Calculated properties

Compound  Symmetry  System  expt.  Theory  Remark  Result
CdS  Fm3̄m, cubic  using the CaS cell parameters  unstrained CdS (P63mc): band gap = 2.4 eV (295 K)  PBE0  -  computed smallest direct gap 2.359 eV
ReMoSe₄  P6̄m2, hexagonal  -  -  PBE+D3(BJ)  -  density 8.566 g/cm³; mean distance to the nearest neighbour 2.525 Å; lattice constant a 3.257 Å; lattice constant c 12.62 Å; mean distance from the Se site to its 3 nearest neighbours 2.525 Å
CuAgCl₂  P3m1, trigonal  biaxial ε∥ = -1.2%, (0001) plane  -  PBE0  -  computed band gap 2.73 eV
Ni₄RhMnMg₂C₂  I4/mmm, tetragonal  -  -  PET-OMat-S (machine-learned potential)  not the ground state  formation energy -0.17 eV/atom
ferroelectric orthorhombic ZrO₂  -  -3% biaxial strain in (001), no Poisson relaxation  unstrained ZrO2 (phase not stated): band gap = 5.8 eV  GW (G₀W₀@PBE)  -  computed band gap 5.42 eV
Zn₂Cd₂S₃Se  P3m1, trigonal  +3.6% [11̄00] uniaxial strain  -  GGA-PBEsol  -  mean transverse strain -1.125 %
α-La  -  P63/mmc starting geometry  bulk modulus = 24.3 GPa (dhcp)  LDA  -  bulk modulus 30 GPa
PdTe₂  P3̄m1, trigonal  at 3 GPa  PdTe2 (P-3m1) at ambient pressure: volume = 23.90 Å³/atom (113 K, diffraction)  rVV10  -  volume 25.1 Å³/atom
SrCsF₃  R3̄c, rhombohedral  -  -  TPSS  -  volume 22.1 Å³/atom
3C-SiC  F4̄3m, cubic  -  formation enthalpy = -65.3 kJ/mol, or -0.338 eV/atom (β, cubic, 298 K)  LDA  doubtful: it includes the strain energy of another functional's geometry  formation energy -0.29 eV/atom
V₂B₃  Cmcm, orthorhombic  [001], [010] shear strain component = +3%  -  GGA-PBE  -  density of states within about 0.2 eV of the Fermi level 0.405 states/eV per atom; energy relative to the unstrained cell 5.853 meV/atom; shear stress 7.494 GPa
Zn3GeO4  R3m  -  -  rev-vdW-DF2  -  density 5.545 g/cm³; mean distance to the nearest neighbour 1.989 Å; lattice constant a 3.331 Å; lattice constant c 31.12 Å; mean distance from the Zn site to its 4 nearest neighbours 2.055 Å
NbTiO₄  R3̄m, rhombohedral  -  -  GGA-PBEsol  -  density of states within about 0.2 eV of the Fermi level 0.623 states/eV per atom; spin polarisation near the Fermi level 92.10 %; largest spin moment on one atom 0.360 μB
Ga4AlAs4Sb  Imm2  -3.6% uniaxial strain along [001]  -  GGA-PBE  -  longest distance from Sb to its first shell of neighbours 2.618 Å; mean transverse strain 1.159 %
NdAuPb  P-3m1  -  -  SevenNet-0 (machine-learned potential)  -  formation energy -0.52 eV/atom
Cu₂SeBr₂  Pmmm, orthorhombic  at 2 GPa  -  r2SCAN+D3(BJ)  -  volume 24.0 Å³/atom
Ni₅Pt  Cmmm, orthorhombic  +2% [001] uniaxial strain, lateral dimensions fixed  -  GGA-PBE  -  density of states within about 0.2 eV of the Fermi level 1.672 states/eV per atom; spin polarisation near the Fermi level -76.25 %; largest spin moment on one atom 0.694 μB; energy relative to the unstrained cell 3.784 meV/atom; uniaxial stress, positive in tension 5.320 GPa
WNbS₄  P6̄m2, hexagonal  biaxial ε∥ = +1%, (0001) plane  -  PBE+D3(BJ)  -  density of states within about 0.2 eV of the Fermi level 0.434 states/eV per atom; energy relative to the unstrained cell 2.736 meV/atom; mean in-plane stress, positive in tension 2.643 GPa
Al₃Ru₃Ni  Cm, monoclinic  using the NiCu₃Al₃ cell parameters  -  LDA  -  density of states within about 0.2 eV of the Fermi level 0.683 states/eV per atom
LiFeO2  R-3m  -  -  GGA-PBEsol  doubtful: the cell is unstable against strain in DFT  elastic constant C11 175.7 GPa; elastic constant C12 231.3 GPa; elastic constant C13 90.44 GPa; elastic constant C33 229.6 GPa; elastic constant C44 63.72 GPa
Cd₂SSe  P3m1, trigonal  biaxial ε∥ = -0.5%, (0001) plane  -  Stillinger-Weber (force field)  -  energy relative to the unstrained cell 0.515 meV/atom; mean in-plane stress, positive in tension -0.635 GPa
ZrHfY₂O₇  Cm, monoclinic  using the Y₂HfTiO₇ cell parameters  -  GGA-PBE  -  computed smallest direct gap 3.694 eV
ZrN  P6₃/mmc, hexagonal  -  ZrN (Fm-3m): volume = 11.99 Å³/atom (diffraction)  LDA  -  volume 11.9 Å³/atom
SnWTe₄  P6̄m2, hexagonal  -  -  rev-vdW-DF2  -  volume 28.1 Å³/atom